Br6Cs2KMo [Fm-3m] by r²SCAN+U+rVV10 with independent particles and r²SCAN+U+rVV10's gap → Abbe no. 20.6, IPA optical dielectric constant 3.38
MoO6V3 [R3] by derived from displacements and Berry phases for the dielectric response (r²SCAN+U) → frequency of the softest polar mode 230 cm⁻¹
Sr5Rh2 [C2/c] by r2SCAN → atomic volume 34.2 Å³ per atom
NbO6TiY [P21/c] by HSE06 → theoretical minimum direct energy gap 5.05 eV, mass density 5.15 g/cc, ΔE vs. competing phases 11 meV atom⁻¹
Bi3O12SbW2 [P1], temperature: 900, doping: 19 by r²SCAN's bands with HSE06's correction to the gap (without spin-orbit coupling) → theoretical energy gap E_g of the underlying band structure (overlap taken as negative) 2.80 eV
Cu2GeHgS3Se [Cm] by r2SCAN → λ (r2SCAN, 0.1 holes/atom) 0.26, Allen–Dynes log-average phonon frequency (0.1 holes/atom, r2SCAN) 12.5 meV, r2SCAN superconducting transition temperature from anisotropic theory with 0.1 holes per atom 0.0 K, r2SCAN superconducting transition temperature at a doping of 0.1 holes per atom 0.0 K
B2Ni5Y [Immm] by r2SCAN → mass density 7.61 g/cc, ΔE vs. competing phases 19 meV atom⁻¹, atomization energy per atom 5.40 eV atom⁻¹, DOS at E_F 0.49 per eV per atom
Al3Hf2Ta2(11-20) surface [P6/mmm] by r2SCAN → work function 4.41 eV
Mo4Nb3W2 [P-3m1] by vdW-DF3-opt2 → magnetization M 0.00 μB per atom
Mo3Ni2O8 [P63mc] by r²SCAN+U → theoretical minimum direct energy gap 2.28 eV, theoretical band gap including spin-orbit coupling 2.24 eV [experiment: band gap = 1.7 eV (polar hexagonal A2Mo3O8 (kamiokite type), single crystal, optical transmittance)]
As2Hf [Pnma] by linear response in r²SCAN → total EPC strength 0.15
Ca2Pd3(0001) surface [R-3m] by r²SCAN+rVV10 → work function 2.31 eV
CaN2Si2Sr2 [P21/m] by isotropic Eliashberg theory in r²SCAN → T_c (isotropic Migdal–Eliashberg) 0.0 K
CGa2Mn6 [P4/mmm] by r²SCAN, for the best-conducting or the mean polarisation (remark: above a zero of ε1 at 0.73 eV that is too damped to count) → lowest plasmon energy ħω_p (highest-conductivity or averaged polarization) 16.69 eV
SrHf3N4 [P63/mmc] by r2SCAN → magnetization M 0.00 μB per atom
B4NiSc [Pbam] by r2SCAN → formation energy per atom -0.60 eV atom⁻¹
Ca2CuO8Sb2 [C2/m] by r²SCAN+U → formation energy per atom -2.13 eV atom⁻¹
Cd5Ga2Se8 [I-4m2] by r²SCAN+rVV10 → mass density 5.48 g/cc, ΔE vs. competing phases 24 meV atom⁻¹, atomization energy per atom 2.98 eV atom⁻¹
L10 GaMn, wavelength: 633, thickness: 10 by r²SCAN, for the best-conducting or the mean polarisation (remark: above a zero of ε1 at 3.60 eV that is too damped to count) → lowest plasmon energy ħω_p (highest-conductivity or averaged polarization) 16.64 eV
Ga4GeSb2Se [I-42m] by r²SCAN's bands fitted to HSE06's (with spin-orbit coupling) → energy gap E_g of the band structure used, at the HSE06+SOC level 0.57 eV
CaCuMn2O6 [C2/m] by r²SCAN+U → formation energy per atom -1.99 eV atom⁻¹
BiRhO3 [Pnma] by G0W0 from r²SCAN (with r²SCAN's spin-orbit coupling added) → theoretical G0W0+SOC direct band gap 1.45 eV, theoretical energy of the minimum direct gap above E_g in G₀W₀ with SO coupling 0.26 eV
AgNbS2 [P63mc] by r²SCAN+rVV10 → formation energy per atom -0.91 eV atom⁻¹
Ag2BeGeSe4 [I-4] by phonons at Γ and the response to a field (r²SCAN) → total (electronic + ionic) dielectric constant passed to AMSET 10.7, ħω_po 23 meV
Ba8CuIn2 [C2/m] by r²SCAN+rVV10 → formation energy per atom -0.23 eV atom⁻¹
GaS6Y3 [Cmc21] by perturbation theory (r²SCAN) → high-frequency dielectric constant used as input to AMSET 5.9
GeLa4SbTe2 [P2/m] by r2SCAN → bulk modulus 56 GPa
CdMgO2 [Pmc21] by HSE06 → optical permittivity ε_opt 3.46, frequency of the lowest Γ-point optical mode 68 cm⁻¹, maximum zone-center phonon frequency with LO-TO splitting 643 cm⁻¹
AlNi12Pt3 [P4/mmm] by r2SCAN → mass density 11.72 g/cc, ΔE vs. competing phases 39 meV atom⁻¹, atomization energy per atom 4.94 eV atom⁻¹, DOS at E_F 1.12 per eV per atom
ZnBe3Se4 [R3m], (11-20) surface by r2SCAN → ionisation energy 6.05 eV
Cl6Li2Te [P-31m] by r²SCAN+rVV10 → bulk modulus 32 GPa
ilmenite-type ZnGeO3 [R-3], temperature: 300 by PBEsol → κ_L in the highest-conductivity direction (BTE, PBEsol, 300 K) 9.50 W/mK, average lattice thermal conductivity of the isotopically pure crystal at 300 K (BTE, PBEsol) 8.54 W/mK, four-phonon scattering fraction for heat-carrying phonons at 300 K (BTE, PBEsol) 10.8 %, PBEsol BTE phonon MFP at 50% thermal conductivity accumulation at 300 K 41.0 nm, κ_L along a at 300 K (PBEsol, phonon BTE) 9.50 W/mK, PBEsol phonon thermal conductivity in the b direction at 300 K from Boltzmann transport theory 9.50 W/mK